First-principles data

[DFT-r2SCAN] lead selenide (R3m, #160): volume per atom = 35.6 Å3/atom [expt.: PbSe (Fm-3m): volume = 28.67 Å³/atom (298 K, diffraction)]
[DFT-r2SCAN] Sc8VCu2 (C2/m): calculated energy band gap = 0.00 eV
[MACE-MPA-0 (machine-learned potential)] B2 PdTi (Pm-3m, #221), at 5 GPa: volume per atom = 15.6 Å3/atom [expt.: PdTi (Pm-3m) at ambient pressure: volume = 16.08 Å³/atom (diffraction)]
[r²SCANh] RuNbLiSi (F-43m, #216): volume per atom = 13.5 Å3/atom
[HSE06+BSE] YLa7O12 (Pm, #6): R at 589 nm = 13.39 %, refractive index at a wavelength of 589 nm = 2.154
[DFT-HSE06] wurtzstannite HgCu2GeS4: lattice parameter a = 7.731 angstrom, b-axis length = 6.591 angstrom, length of lattice vector c = 6.336 angstrom, calculated density = 5.437 g/cm3, average nearest-neighbour interatomic distance = 2.293 angstrom [expt.: a = 7.688, b = 6.556, c = 6.314 Å (X-ray powder diffraction, on the paper's own axes), density = 5.526 g/cm³ (wurtz-stannite, 300 K, X-ray)]
[DFT-r2SCAN] TiAg3F7 (Cm, #8) (remark: doubtful: it includes the strain energy of another functional's geometry): ΔE_f = -2.31 eV atom⁻¹
[vdW-DF-cx] MnIr5Nb2 (Amm2, #38): calculated energy band gap = 0.00 eV
[vdW-DF-C09] Zn6NAsBi2 (Fm-3m, #225): calculated energy band gap = 0.00 eV
[DFT (LDA)] Hf3Te2 (I4/mmm, #139), +2.25% uniaxial strain parallel to [100]: calculated energy band gap = 0.00 eV
[r²SCAN+SOC] Zr2Ta3CN4 (P3m1, #156): volume per atom = 11.5 Å3/atom
[DFT-r2SCAN] ZnMg2CdS4 (P3m1, #156): volume per atom = 22.5 Å3/atom
[SevenNet-0 (machine-learned potential)] Nb5Hf2 (I4/mmm, #139) (remark: without LO-TO splitting): highest optical phonon frequency at Γ = 155 cm^-1
[DFT-PBEsol] L12 Ni3Ge (Pm-3m, #221): incompressibility = 217 GPa
[DFT-HSE06] AlCu2Ca (P63/mmc, #194) (remark: doubtful: it includes the strain energy of another functional's geometry): ΔE_f = -0.26 eV atom⁻¹
[DFT-r2SCAN] MgIn2SiN4 (I-42m), +1.6% biaxial strain in the (001) plane: orientationally averaged effective hole mass (harmonic average) = 0.910 m₀, total energy per atom referenced to zero strain = 3.204 meV atom⁻¹, mean in-plane normal stress in the tension-positive convention = 2.533 GPa
[RPA@r²SCAN] GaZnNi4N2 (P-6m2, #187): ΔE_f = 0.21 eV atom⁻¹
[DFT-r2SCAN] NiFr2H4 (I4/mmm, #139), at 4.5 GPa: calculated lowest direct band-gap energy E_dir = 1.607 eV
[DFT-PBEsol] InPd4Mn3 (I4/mmm, #139) (remark: not the ground state): lattice parameter a = 4.120 angstrom, length of lattice vector c = 14.13 angstrom, calculated density = 9.764 g/cm3, average nearest-neighbour interatomic distance = 2.687 angstrom, distance from indium to the closest atom in its first coordination shell = 2.761 angstrom, longest In–neighbour distance in the first coordination sphere = 2.913 angstrom
[BEEF-vdW] AgBiS (P1), at 8 GPa: volume per atom = 21.6 Å3/atom
[DFT-r2SCAN] Al7InN2P6 (Pmm2, #25): ΔE_f = -0.64 eV atom⁻¹
[HSE06+D3] InSeCl7 (P1, #1): calculated energy band gap = 4.26 eV
[DFT-PBEsol] Ga4Pt6CaSr (P6/mmm, #191): calculated energy band gap = 0.00 eV
[DFT-HSE06] LiRb2AsF6 (Fm-3m, #225), -3.6% uniaxial strain parallel to [001]: calculated density = 4.068 g/cm3, average nearest-neighbour interatomic distance = 2.224 angstrom, distance from arsenic to the closest atom in its first coordination shell = 2.058 angstrom, longest As–neighbour distance in the first coordination sphere = 2.060 angstrom, mean strain normal to the load axis = 1.742 %